Simulation summary

- tetragonal ordered Sn0.5Ge0.25Si0.25 [P-4m2], (001)-plane biaxial strain: +1.2%: PBE computed E_gap 0.00 eV
- tetragonal NaAlGa [P4/nmm]: r2SCAN computed E_gap 0.00 eV
- tetragonal GaBAs2 [P-4m2], (001)-plane biaxial strain: -2%: RPBE (remark: doubtful: the gap is so narrow that the bands may be crossed or inverted) computed E_gap 0.11 eV
- löllingite (FeAs2), +3% uniaxial strain parallel to [100]: GW (G0W0@PBEsol) computed E_gap 0.36 eV; vs measured: unstrained FeAs2 (marcasite, Pnnm): band gap 0.2 eV (single crystal, electrical resistivity)